First-principles data

* TmOs$_3$B$_2$ (P6/mmm, hexagonal): PBE (remark: 4f moments left out) net magnetization 0.00 μB/atom
* LiOsSi (Pnma, orthorhombic): r2SCAN ρ 9.18 g/cm³, cohesive energy of the solid 5.13 eV atom⁻¹, density of states at the Fermi level 0.266 per eV per atom
* Lu2Ni3Cu14 (R-3m): r2SCAN mean atomic volume 12.9 Å3/atom
* Si$_2$O$_3$Cl$_2$ (R-3, rhombohedral): r2SCAN+D4 ρ 2.12 g/cm³, energy above the convex hull of competing phases 33 meV/atom
* TiFe2Co5 (I4/mmm): r2SCAN net magnetization 1.70 μB/atom
* Mn$_3$CrRh$_4$Te$_4$ (P-4m2, tetragonal): r2SCAN ρ 8.18 g/cm³, cohesive energy of the solid 4.06 eV atom⁻¹, density of states at the Fermi level 0.49 per eV per atom
* HgAl2Te4 (I-4): HSE06 calculated band-gap energy 1.93 eV
* Cs$_2$Hg$_6$S$_7$ (P4$_2$nm, tetragonal): r2SCAN+rVV10 ρ 6.62 g/cm³, energy above the convex hull of competing phases 74 meV/atom, cohesive energy of the solid 2.31 eV atom⁻¹; vs experimental value: density 6.789 g/cm³ (tetragonal, 215 K, calculated from X-ray cell)
* Cs2NaTlF6 (Fm-3m): HSE06 calculated E$_g$ (direct) 5.70 eV
* Cr2S3 (Pnma): r2SCAN+rVV10 ρ 3.75 g/cm³, cohesive energy of the solid 4.35 eV atom⁻¹; vs experimental value: Cr2S3 (phase not stated): density 3.77 g/cm³ (292 K), cohesive energy 4.05 eV per atom (heats of formation)
* KPbNbTcO$_6$ (P4/nmm, tetragonal): r2SCAN+rVV10 heat of formation -2.20 eV atom⁻¹
* Os$_4$RhIr$_4$ (I4/mmm, tetragonal): PBE K$_0$ 339 GPa
* Fe3GaAs (P-6m2): r2SCAN net magnetization 1.48 μB/atom
* Bi2Ge7Te10 (R3m): HSE06 calculated E$_g$ (direct) 0.31 eV
* Tm6FeBi2 (P-62m): r2SCAN (remark: 4f moments left out) max. atomic moment 2.50 Bohr magnetons, saturation magnetisation μ_0M_s 0.04 T, abs(P(E$_F$)) 70 %, energy by which FM order is favored over the best competing order 27 meV per magnetic atom
* K$_2$SnTe$_5$ (I4/mcm, tetragonal): r2SCAN heat of formation -0.55 eV atom⁻¹
* KNbS$_3$ (Cmcm, orthorhombic): HSEsol heat of formation -1.18 eV atom⁻¹
* K$_2$CoO$_2$ (P2$_1$/c, monoclinic): r2SCAN ρ 2.99 g/cm³, energy above the convex hull of competing phases 18 meV/atom, cohesive energy of the solid 3.78 eV atom⁻¹
* Cs2GdCl5 (Cmcm): r2SCAN+rVV10 (remark: the crystal is unstable) hydrolysis energy (forming HCl) -0.34 eV per H₂O
* berlinite (AlPO4) (P3121): r2SCAN ρ 2.61 g/cm³, energy above the convex hull of competing phases -81 meV/atom, cohesive energy of the solid 5.92 eV atom⁻¹; vs experimental value: density 2.56 g/cm³ (berlinite)
* Ba$_2$YInSe$_5$ (Cmc2$_1$, orthorhombic): r2SCAN+rVV10 mean atomic volume 29.7 Å3/atom; vs experimental value: volume 29.37 Å³/atom (153 K, diffraction)
* CaScZrN$_3$ (P3m1, trigonal): r2SCAN ρ 4.75 g/cm³, energy above the convex hull of competing phases 42 meV/atom, cohesive energy of the solid 6.22 eV atom⁻¹
* ordered Cs$_{0.5}$Li$_{0.5}$F (C2/c, monoclinic): r2SCAN+rVV10 heat of formation -3.06 eV atom⁻¹
* Tl$_2$HgSnSe$_4$ (I-42m, tetragonal): PBE mean atomic volume 30.0 Å3/atom